Computed values

Crystal & Symmetry & System & Method & Remark & Result & experiment \\
\hline
In3Al2N5 & Imm2 & neutral Al vacancy, 30-atom cell, from the pure elements & GGA-PBEsol & - & defect formation energy 9.02 eV & - \\
MgZrIrAl & F$\bar{4}$3m & (110) facet, 4.5 Å slab & HSEsol & - & ionization potential 4.00 eV & - \\
NiBi & Cmcm & - & r²SCAN & - & calculated band gap 0.00 eV & NiBi (B8_1, P63/mmc): band gap 0 eV (a metal, no gap) \\
Hf$_{4}$TaSb$_{4}$ & I4/m & - & MS1 & doubtful: it includes the strain energy of another functional's geometry & energy of mixing from Hf5Sb4 and Ta5Sb4 in the I4/m structure -35.84 meV/atom & - \\
SrCa$_{2}$NSb & P4/mmm & - & vdW-DF2 & - & bulk modulus 51 GPa & - \\
ordered Mg$_{0.5}$Cd$_{0.5}$S & - & (010) thin film, ca. 13 Å thick, outermost magnesium exchanged for mercury & GGA-PBEsol & - & work function 5.02 eV & - \\
In$_{2}$Ga$_{5}$As$_{2}$Sb$_{5}$ & P1 & Ge$_{\mathrm{Ga}}$ (site 2 of 5), site fraction 1/10 & r²SCAN & - & lattice constant a 4.375 Å; lattice constant b 9.640 Å; lattice constant c 10.61 Å; mean distance from the doped site to its 4 nearest neighbours 2.611 Å; change in volume per atom 0.770 % & - \\
FeCo$_{3}$Pd$_{2}$ & P3m1 & (11$\bar{2}$0) facet, 5.2 Å slab & HSEsol & - & density of states within about 0.2 eV of the Fermi level 0.314 states/eV per atom; spin polarisation near the Fermi level 3.52 %; largest spin moment on one atom 3.323 μB & - \\
K$_{4}$Mg$_{4}$As$_{2}$BiSb & I4mm & - & PET-OMat-S (machine-learned potential) & - & shear modulus (Hill average) 14.95 GPa; Young's modulus (Hill average) 36.74 GPa; highest zone-centre vibration of the computed cell 281.3 cm⁻¹; energy of mixing from K2Mg2AsBi and K2Mg2AsSb in the P4mm structure 0.439 meV/atom; Poisson's ratio (Hill average) 0.229; longitudinal speed of sound in a polycrystal 3.578 km/s & - \\
YAuSi & P$\bar{6}$m2 & - & GGA-PBEsol & doubtful: it relaxed to a cell whose proportions differ from the given one's by over 8% & elastic constant C13 86.14 GPa; elastic constant C33 72.44 GPa; elastic constant C44 62.91 GPa; Poisson's ratio (Hill average) 0.286; longitudinal speed of sound in a polycrystal 4.229 km/s; transverse speed of sound in a polycrystal 2.316 km/s & - \\
ordered ZnS$_{0.5}$Se$_{0.25}$Te$_{0.25}$ & I$\bar{4}$ & - & r²SCAN & - & lattice constant a 5.641 Å; lattice constant c 11.26 Å & - \\
BiSb$_{3}$Te$_{6}$ & P2$_{1}$/m & (010) facet, 4.3 Å slab & HISS & - & calculated smallest direct gap 1.772 eV & bulk BiSb3Te6 (alloy, R-3m): band gap 0.17 eV (FTIR absorption edge) \\
CrV$_{2}$S$_{4}$ & P$\bar{1}$ & P$_{\mathrm{S}}$ (5-fold site), site fraction 1/16 & MACE-MPA-0 (machine-learned potential) & - & substitution energy 0.78 eV & - \\
Ga$_{4}$Al$_{2}$N$_{5}$P & Cm & neutral V$_{\mathrm{Ga}}$ (site 1 of 4), simulation box of 36 atoms & PBEsol+SOC & doubtful & net spin moment of the cell 1 μB & - \\
ScInO$_{3}$ & R3 & neutral V$_{\mathrm{In}}$ (site 2 of 2), simulation box of 40 atoms & AM05 & - & net spin moment of the cell 3 μB; largest spin moment on one atom 0.558 μB & - \\
K$_{2}$AlH$_{5}$ & P4/mmm & neutral Cu$_{\mathrm{i}}$, supercell size: 32 atoms, reference: pure elements & PET-OMat-S (machine-learned potential) & - & defect formation energy 1.68 eV & - \\